Computed values

Crystal  Space group  Case  experiment  Theory  V/N [Å³/atom]
Ge3PbC4  #6  -  -  DFT-PBEsol  14.6
beta-GaSe  P63/mmc  -1% uniaxial strain along [11-20]  unstrained GaSe (P63/mmc): volume 24.13 Å³/atom (diffraction)  MACE-MPA-0+D3(BJ) (machine-learned potential)  24.7
AuNi2InSn4  #164  -1% isotropic strain within the (11-20) plane  -  hybrid DFT (HSE06)  20.3
CoNiSi4  #59  -3% isotropic strain within the (100) plane  -  WC  12.3
WCrNi  #74  -  -  DFT-PBEsol  12.3
NiCu2Sn4  #12  -  -  PET-OMat-S (machine-learned potential)  19.4
SrHg2InBi  #12  -  -  DFT-PBEsol  28.3
NiCd8  #139  -  -  DFT (r2SCAN)  19.8